First-principles data

compound; space group; case; functional; remark; result; experimental value
MgSi₄Sr; P6/mmm, no. 191; -; DFT-r2SCAN; -; "300 K lattice-scattering resistivity in the basal plane 20.66 μΩ cm; phonon resistivity ρph parallel to c at T = 300 K 57.34 μΩ cm; electron-phonon interaction constant lambda 1.010; electron mean free path λ (300 K) 4.490 nm"; -
NiAs-type magnesium telluride; -; +1% biaxial strain in the (0001) plane; DFT-PBEsol; -; εs 20; unstrained MgTe (β, wurtzite, P63mc): static permittivity = 6.1
CoIrV; P6₃/mmc, no. 194; -0.75% biaxial strain in the (0001) plane; DFT-HSE06; -; lowest ω_opt(Γ) (< 0 if imaginary) 136.1 cm^-1; -
CoFeNi₂; P4/mmm, no. 123; +2% biaxial strain in the (001) plane, other dimensions held; DFT-PBEsol; without LO-TO splitting; highest Γ-point phonon frequency 261 cm^-1; -
AgSSeY; Cmm2, no. 35; -; DFT-r2SCAN; -; volume 23 Å³ per atom; -
Cu2InGaS4; I-42m; -; r2SCAN+SOC; -; volume 20 Å³ per atom; -
BaGe₂Si₂; P3̄m1, no. 164; -; PET-OMat-S (machine-learned potential); without LO-TO splitting; highest Γ-point phonon frequency 275 cm^-1; -
CrCu₈W; P2/m, no. 10; -; DFT-PBEsol; -; "polycrystalline shear wave velocity 2.220 km s⁻¹; ΘD (elastic) 326.7 K"; -
AcBrMgSn; R3̄m, no. 166; -; vdW-DF2; -; calculated Eg 0.7 eV; -
TaPt; Pmma; -; DFT-PBEsol; -; "polycrystalline shear wave velocity 2.482 km s⁻¹; ΘD (elastic) 328.2 K"; -
AuIrS₂; R3̄m, no. 166; -1% uniaxial strain along [0001]; DFT-HSE06; -; "lattice parameter a 3.604 Å; c-axis lattice parameter 20.46 Å; D_calc 9.809 g/cc; average nearest-neighbor distance 2.306 Å; shortest Au nearest-neighbour distance 2.287 Å; largest Au–ligand distance in the first coordination shell 2.287 Å"; -
laitakarite (Bi₄Se₃); -; -4.5% uniaxial strain along [1-100], other dimensions held; rVV10; without LO-TO splitting; highest Γ-point phonon frequency 161 cm^-1; -
chalcopyrite copper gallium ditelluride; -; -; r2SCAN0; -; calculated Eg 2.3 eV; band gap = 1.18 eV (chalcopyrite)
AlN (aluminium nitride); P4₂/mnm, no. 136; +2% biaxial strain in the (110) plane; DFT (LDA); -; volume 11 Å³ per atom; unstrained AlN (P63mc): volume = 10.43 Å³/atom (diffraction)
MgMoTeO6; P312; -; DFT-r2SCAN; doubtful; electron effective mass m* 1.69 mₑ; -
Mn₂Ti; I4/mmm, no. 139; -; MS-B86bl; -; "DOS near EF (about ±0.2 eV) 0.673 states/eV per atom; average Fermi velocity 2.930 10⁵ m/s"; -